DFT results

rVV10 run on γ′-AlNi3 (space group Pm-3m) finished: local spin moment on Ni = 0.28 μB; vs experiment: ordered moment = 0.075 μB (cubic Cu3Au type (L1_2), for Ni, magnetisation)
MS2 run on Re2P (rhenium phosphide) (space group Pnma) finished: unit-cell parameter a = 5.515 angstrom, lattice parameter b = 2.925 angstrom, c-axis lattice parameter = 10.005 angstrom; vs experiment: a = 5.54, b = 2.939, c = 10.04 Å (diffraction, on the paper's own axes)